Computed values

At the DFT-PBEsol level, orthorhombic TaAlO$_{4}$ (space group Cmmm, orthorhombic) (remark: without LO-TO splitting) shows a top zone-centre optical mode of 841 cm^-1.

At the DFT-PBE level, tetragonal ZrGeO$_{4}$ (space group I-4m2, tetragonal) shows a bulk modulus B of 160 GPa. Experiment gives ZrGeO4 (I41/a) a bulk modulus of 238 GPa (high-pressure angle-dispersive powder X-ray diffraction).

At the MACE-MPA-0 (machine-learned potential) level, orthorhombic Hf$_{4}$ZnCdO$_{10}$ (space group Amm2, orthorhombic) shows an average volume per atom of 14.3 Å3/atom.

According to GW (G₀W₀@PBE), wurtzite MgTe (space group P6$_{3}$mc, hexagonal) ((0001) biaxial strain, ε = -0.75%) has a calculated band gap of 3.58 eV. As measured, unstrained MgTe (β, wurtzite, P63mc) has a band gap of 3.49 eV (direct).

At the DFT-PBEsol level, rhombohedral Cd$_{2}$SeTe (space group R-3m, rhombohedral) (-1.2% uniaxial deformation along [0001]) shows an a-axis length of 4.109 Å, a c lattice constant of 20.19 Å, a volumetric mass density of 7.278 g/cm^3, a nearest-neighbor distance averaged over all atoms of 2.876 Å, a minimum first-shell distance around Cd of 2.842 Å and a first-shell Cd bond distance (max.) of 2.978 Å.

At the DFT (LDA) level, Zr2NbC3 (space group P-3m1) shows a DOS at E$_{F}$ of 0.293 states/eV per atom.

At the SCAN level, tetragonal Pb$_{2}$SbTaO$_{6}$ (space group P4/mmm, tetragonal) (remark: doubtful: it includes the strain energy of another functional's geometry) shows a ΔE$_{f}$ of -1.71 eV/atom.

According to DFT-r2SCAN, Ti2Ta2NbVC6 (space group Amm2) has a first-shell Ta bond distance (max.) of 2.237 Å.

According to GW (G₀W₀@PBE), rhombohedral GaP (space group R-3m, rhombohedral) (at 8 GPa) has a calculated E$_{g}$ (direct) of 1.896 eV. As measured, GaP (F-43m) at ambient pressure has a smallest direct gap of 2.88 eV (0 K).

According to DFT-PBE, Ni3CuBi2 (space group P-6m2) has an average volume per atom of 16.5 Å3/atom.

According to PET-OMat-S (machine-learned potential), tetragonal Pb$_{2}$TiBeSr (space group P4/nmm, tetragonal) ((001) biaxial strain, ε = -1.5%) has a strain energy of 3.319 meV/atom and a mean in-plane normal stress in the tension-positive convention of -1.447 GPa.

At the optB88-vdW level, WC-type TaAs ((0001) biaxial strain, ε = +3%) shows a lowest q = 0 optical phonon frequency ν$_{opt}$ (minus sign if imaginary) of 224.2 cm^-1.

According to DFT-HSE06, trigonal ZrSi$_{3}$O$_{8}$ (space group P3m1, trigonal) has a calculated E$_{g}$ (direct) of 6.063 eV.

According to DFT-PBEsol, an isolated sheet of MoTe$_{2}$ has an average in-plane Young's modulus Y$_{2D}$ of 86.10 N/m.

At the DFT-PBEsol level, GaNbC2 (space group P63mc) (remark: doubtful: the gap is so narrow that the bands may be inverted) shows a harmonic average of the effective mass of holes over crystal directions of 0.677 m0.

At the HSE06@PBE level, calcite-type GaBO$_{3}$ (space group R-3c, rhombohedral) ((0001) biaxial strain, ε = -1.2%) shows a calculated E$_{g}$ (direct) of 6.253 eV.